[MACE-MPA-0 (machine-learned potential)] NiAs-type ScTe [P63/mmc], -2% biaxial strain in the (11-20) plane (remark: without LO-TO splitting): top zone-centre optical mode = 201 cm^-1
[r²SCAN+SOC] CoPt3 [I4/mmm]: density of states within about 0.2 eV of the Fermi energy = 0.999 states/eV per atom, largest local magnetic moment (spin contribution) = 2.179 μ_B, largest orbital moment magnitude on any atom = 0.050 μ_B [measured: CoPt3 (Pm-3m): ordered moment = 1.64 μB (for Co, polarized neutron diffraction)]
[optB88-vdW] CdMg₅S₂Se₄ [P1, triclinic] (remark: doubtful: it includes the strain energy of another functional's geometry): ΔE_f = -1.32 eV atom⁻¹
[DFT-PBEsol] yttrium tungsten oxide (YWO₄) [Cmmm, orthorhombic], biaxial ε_∥ = -1%, (001) plane (remark: without LO-TO splitting): top zone-centre optical mode = 815 cm^-1
[MACE-MPA-0 (machine-learned potential)] magnesium zinc oxide (Mg₄ZnO₅) [I4/m, tetragonal]: frequency of the lowest Γ-point optical mode (negative values denote imaginary frequencies) = 179.3 cm^-1
[DFT-PBEsol] Fe8SbAs2P [Imm2]: ΔE_f = -0.10 eV atom⁻¹
[DFT-PBEsol] barium gold silicide (Ba₂Au₃Si) [Pmm2, orthorhombic] (remark: without LO-TO splitting): top zone-centre optical mode = 320 cm^-1
[r²SCAN+rVV10] rubidium potassium fluoride (RbK₄F₅) [C2/m, monoclinic]: electron effective mass m* = 0.52 m0